At the GGA-PBEsol level, Cs3KAu2P2 (Pm) (on the lattice of Cs3KAg2P2) (remark: doubtful) shows a mean electronic relative permittivity of 7.760 and a long-wavelength refractive index (mean over directions) of 2.786. At the DFT-LDA level, hafnium(IV) selenide (HfSe2) (#166) ((0001) plane strained biaxially by -1.5%) shows a volume of 24 Å³ per atom. At the SevenNet-l3i5 (machine-learned potential) level, Ag1 Cu3 Rh2 (#123) (remark: doubtful: it relaxed to a cell whose proportions differ from the given one's by over 8%) shows a bulk modulus of 162 GPa. At the DFT-LDA level, ordered ZnS0.8Te0.2 (#82) shows a bulk modulus of 79 GPa. According to GGA-PBEsol, Au1 Ru1 Sc1 Zr1 (#99) (lattice parameters set to ScZrRuRh values) has a resistivity times mean free path, ρλ (along c) of 9.359 10⁻¹⁶ Ω m². At the r²SCAN+D3(BJ)-ATM level, ordered Cs0.25K0.25Rb0.5MgP (#107) shows a static dielectric constant of 10. At the rVV10 level, DyGeTe3 (P-31m) shows a formation energy of -0.7 eV per atom. At the r²SCAN level, Ba1 Ga2 Ge1 Mn1 (#123) shows a lattice constant a of 4.737 Å, a lattice constant c of 4.637 Å, a density of 6.452 g/cm³, a mean distance to the nearest neighbour of 2.538 Å, a shortest distance from Ba to its first shell of neighbours of 3.314 Å and a longest distance from Ba to its first shell of neighbours of 3.350 Å. At the PET-MAD-S 1.6 (machine-learned potential) level, Sn2S5 (C2/m) shows a lowest optical phonon at the zone centre (negative if imaginary) of -321.8 cm⁻¹. Experimentally, YVO4 (I41/amd) has an optical gap of 3.78 eV (at an unstated temperature, by optical absorption, on a single crystal). At the PBE0 level, scheelite-type yttrium vanadate (#88) (+1% [001] uniaxial strain) shows a calculated smallest direct gap of 5.161 eV. According to HSE, Sb3 Sn1 (#25) has a volume of 30 Å³ per atom. At the HSE06+BSE level, Li2PtH4 (I4/mmm) shows a refractive index at 589 nm with excitons of 2.508. At the r²SCAN level, ordered Mg0.25Cd0.75S (#215) shows a calculated band gap of 2.1 eV. At the HISS level, Al3 B1 N2 P2 (#156) (remark: without LO-TO splitting) shows a highest zone-center phonon frequency of 1294 cm⁻¹. In experiments on SiO2 (P42/mnm), the thermal conductivity is 80 W/(m K) (single crystal, 295 K, time-domain thermoreflectance). According to GGA-PBEsol, stishovite (silicon(IV) oxide) (#136) has a lowest optical phonon at the zone centre (negative if imaginary) of 216.7 cm⁻¹, a mean lattice thermal conductivity at 300 K of 82.84 W/(m K), a lattice thermal conductivity across the c axis at 300 K of 64.79 W/(m K), a lattice thermal conductivity along the c axis at 300 K of 118.9 W/(m K) and a mean lattice thermal conductivity at 300 K with a single isotope of each element of 84.70 W/(m K). At the PET-OMAD-S (machine-learned potential) level, La1 Pt1 Sn3 (#107) shows an elastic constant C11 of 92.45 GPa, an elastic constant C12 of 71.42 GPa, an elastic constant C13 of 63.97 GPa, an elastic constant C33 of 107.4 GPa and an elastic constant C44 of -62.55 GPa.